Simulation summary

Calculations on Al4P3N (P-43m) with PBEsol yield an atomic volume of 17 Å³/atom.
With PBE, we obtain for SrPbS2O8 (#26) an atomic volume of 14 Å³/atom.
With PBEsol, we obtain for Ba2ZrSnO6 (Fm-3m) an atomic volume of 14 Å³/atom.
With PET-OMAD-S (machine-learned potential), we obtain for SnGe2SeTe2 (P3m1) an atomic volume of 26 Å³/atom.
Calculations on ordered Ba0.5Ca0.5Si2 (#20) with PET-OMAD-S (machine-learned potential) yield an atomic volume of 23 Å³/atom.
Calculations on Ca3AsSb (Pm-3m) with PBE yield an atomic volume of 33 Å³/atom.
With LDA, we obtain for Ba2Sr4PbSnO2 (#115) an atomic volume of 28 Å³/atom.
Calculations on SiO2 (P6322) with PBE yield an atomic volume of 16 Å³/atom. Experiment gives SiO2 (P3221) a volume of 12.58 Å³/atom (298 K, diffraction).
Calculations on Al12AgAu3 (Im-3m) with PBE yield an atomic volume of 17 Å³/atom.
Calculations on Ru2P (#62) with PBEsol yield an atomic volume of 13 Å³/atom. When it is measured, the volume is 13.09 Å³/atom (diffraction).
With PBE, we obtain for K2ZnTe2 (#72) an atomic volume of 37 Å³/atom.
With PBE, we obtain for ordered Hf0.75Zr0.25O2 (#71) an atomic volume of 13 Å³/atom.
With PET-OMat-S (machine-learned potential), we obtain for HfTa2C3 (#139) an atomic volume of 12 Å³/atom.
With PET-OMat-S (machine-learned potential), we obtain for Cs3K3ZnSe4 (#186) an atomic volume of 38 Å³/atom.
With PBEsol, we obtain for zircon-type LuVO4 (I41/amd) an atomic volume of 12 Å³/atom. Experiment gives it a volume of 12.80 Å³/atom (298 K, diffraction).
Calculations on Ge2SiN4 (#11) with PBE yield an atomic volume of 12 Å³/atom.
With r2SCAN, we obtain for Ti2HfCN2 (#5) an atomic volume of 11 Å³/atom.
Calculations on rock-salt AgBr with vdW-DF2 yield an atomic volume of 28 Å³/atom. When it is measured, the volume is 24.04 Å³/atom (diffraction).
With PBEsol+D3(BJ), we obtain for RbAuS (#63) an atomic volume of 27 Å³/atom. Experimentally, RbAuS (Cmcm) has a volume of 29.63 Å³/atom (diffraction).
With SevenNet-l3i5 (machine-learned potential), we obtain for NaLi3Nb4O12 (#146) an atomic volume of 12 Å³/atom.
Calculations on WMoSeS3 (#156) with rev-vdW-DF2 yield an atomic volume of 19 Å³/atom.
Calculations on Ca3PbI8 (#164) with PBE+D3(BJ) yield an atomic volume of 40 Å³/atom.
Calculations on HfSn2GeO8 (#71) with PBEsol yield an atomic volume of 12 Å³/atom.
With LDA, we obtain for Al3InSb3N (#160) an atomic volume of 24 Å³/atom.
Calculations on YIrC2 (#38) with optB88-vdW yield an atomic volume of 14 Å³/atom.
Calculations on MgZn2-type LuOs2 with r2SCAN yield an atomic volume of 17 Å³/atom.
With r²SCAN+D3(BJ), we obtain for BaCaSn2O6 (#225) an atomic volume of 13 Å³/atom.
With PBEsol, we obtain for Ba2GeSe2TeS (Pm) an atomic volume of 31 Å³/atom.
Calculations on LaYO3 (#155) with r2SCAN yield an atomic volume of 16 Å³/atom.
With PBEsol, we obtain for Ni (Fm-3m) an atomic volume of 10 Å³/atom. In experiments on it, the volume is 10.94 Å³/atom (diffraction).
Calculations on CdHg3I5Br3 (#25) with LDA yield an atomic volume of 35 Å³/atom.
With r²SCAN+D3(BJ), we obtain for ZrSn3Se7S (#8) an atomic volume of 26 Å³/atom.